{"formula": "alpha-tin monoselenide", "sg": "Pnma, #62", "measured": "a = 11.48 Å (orthorhombic Pnma, Pnma setting, powder X-ray diffraction, on the paper's own axes)", "xc": "OFR2", "lattice constant a [Å]": 11.438, "unit cell dimension b [Å]": 4.112, "c lattice constant [Å]": 4.510}
{"formula": "K2Mn(SO4)2·2H2O", "sg": "P-1", "xc": "PBE", "lattice constant a [Å]": 6.665, "unit cell dimension b [Å]": 7.578, "c lattice constant [Å]": 10.850, "lattice angle α [degrees]": 72.46, "beta [degrees]": 73.68, "γ [degrees]": 68.87}
{"formula": "tetragonal potassium hydrogen difluoride", "xc": "BLYP", "calculated direct band gap [eV]": 6.85}
{"formula": "NiWO4", "sg": "P2/c", "measured": "volume = 10.65 Å³/atom (diffraction)", "xc": "revPBE+D3", "remark": "D3 may have made this false", "mean atomic volume [Å3/atom]": 10.7}
{"formula": "LuCd4O(BO3)3", "sg": "Cm", "case": "on the r2SCAN structure", "xc": "DD-r2SCANH with spin-orbit coupling", "calculated direct band gap [eV]": 5.22}
{"formula": "PtPb", "sg": "P63/mmc", "measured": "volume = 21.49 Å³/atom (diffraction)", "xc": "MS2", "mean atomic volume [Å3/atom]": 21.7}
{"formula": "Tl2BiP2S7", "sg": "C2/c, #15", "case": "geometry: r2SCAN-rVV10", "xc": "an optimally tuned hybrid with spin-orbit coupling", "calculated energy gap [eV]": 2.55}
{"formula": "B2 YAu", "xc": "HSE06", "ΔEf [eV/atom]": -0.87}
{"formula": "Y2Mo4O15", "sg": "P21/c, #14", "xc": "optB86b-vdW", "calculated direct band gap [eV]": 3.34}
{"formula": "ZrSiS", "sg": "P4/nmm", "measured": "highest zone-centre phonon = 347 cm⁻¹ (tetragonal PbFCl-type, single crystal, 300 K, Raman spectroscopy)", "xc": "OFR2", "remark": "without LO-TO splitting", "top zone-centre optical mode [cm-1]": 345}
{"formula": "2H-WSe2", "sg": "P63/mmc", "xc": "BLYP", "remark": "it relaxed far from the starting structure", "NAC-corrected ω_max at Γ [cm-1]": 281}
{"formula": "Mn3B4", "sg": "Immm, #71", "measured": "ordered moment = 2.92 μB (for Mn, the larger of two Mn sites' saturated moments, by neutron diffraction)", "xc": "r²SCAN", "spin magnetic moment of Mn [μ_B]": 2.47}
{"formula": "C14 HfMn2", "sg": "P63/mmc", "measured": "formation enthalpy = -61 kJ/mol (give or take 0.021, by direct synthesis calorimetry)", "xc": "HSE06, corrected for spin-orbit coupling", "ΔEf [eV/atom]": 0.00}
{"formula": "RuO2", "sg": "Pa-3", "measured": "a = 4.859 Å (time-of-flight neutron powder diffraction)", "xc": "MS2", "lattice constant a [Å]": 4.836}
{"formula": "zinc-blende CdS", "sg": "F-43m", "measured": "CdS (P63mc): transverse speed of sound = 1.8 km/s (300 K); CdS (hexagonal, P63mc): Debye temperature = 215 K; CdS (hexagonal, point group 6mm, P63mc): longitudinal speed of sound = 4500 m/s (single crystal, extensional mode)", "xc": "vdW-DF-cx", "speed of sound for longitudinal waves [km/s]": 4.10, "shear wave velocity [km/s]": 1.81, "TD [K]": 205}
{"formula": "iridium diselenide (IrSe2)", "sg": "Pnma, #62", "xc": "vdW-DF-cx", "calculated direct band gap [eV]": 0.48}